Simulation summary

ThGeO4 [I41/amd] / PBE0 / computed max. energy gap near EF 6.568 eV / computed energy separation between the highest filled and lowest empty states 6.568 eV
Ga8Se7S, sheet / PBEsol / computed max. energy gap near EF 2.106 eV / computed energy separation between the highest filled and lowest empty states 2.106 eV
SrAu2O4 [#88] / PBEsol / computed max. energy gap near EF 1.638 eV / computed energy separation between the highest filled and lowest empty states 1.638 eV
In5AlN6 [#156] / PBE0 / computed max. energy gap near EF 1.688 eV / computed energy separation between the highest filled and lowest empty states 1.688 eV
MgZn3S2Se2 [P3m1], Cd substituting for Zn (next to 4 Se), 1 in 12 / WC / computed max. energy gap near EF 1.575 eV / computed energy separation between the highest filled and lowest empty states 1.575 eV
Ga2AlN3 [#186] / PBE+D4 / computed max. energy gap near EF 2.339 eV / computed energy separation between the highest filled and lowest empty states 2.339 eV [experiment: Ga2AlN3 (alloy, P63mc): band gap = 4.09 eV (film, photoluminescence peak)]
LiH2OBr [Cmcm] / HSE06 / computed max. energy gap near EF 5.937 eV / computed energy separation between the highest filled and lowest empty states 5.937 eV
Mg3MnO4 [#221] / LDA (remark: doubtful) / computed max. energy gap near EF 0.990 eV
copper tungsten sulfide, point defect As_S in a sheet, x_As = 25% / MS2 / computed max. energy gap near EF 1.029 eV / computed energy separation between the highest filled and lowest empty states 0.000 eV
matlockite-type PbFBr, point defect Te_Br, 1-in-8 replacement / HSE06@PBE / computed max. energy gap near EF 1.714 eV / computed energy separation between the highest filled and lowest empty states 0.797 eV / M_tot per cell 1 μB / maximum spin magnetic moment on a single atom 0.303 μB
CdZnSe2 [#156], point defect P_Se (next to 3 Cd and 1 Zn), 1-in-18 replacement / WC / computed max. energy gap near EF 0.624 eV / computed energy separation between the highest filled and lowest empty states 0.000 eV [experiment: undoped CdZnSe2 (alloy, F-43m): band gap = 2.1 eV (experimental value quoted from Adachi's 2009 compilation)]
monoclinic lanthanum disulfide / HSE06 / computed max. energy gap near EF 1.157 eV / computed energy separation between the highest filled and lowest empty states 1.157 eV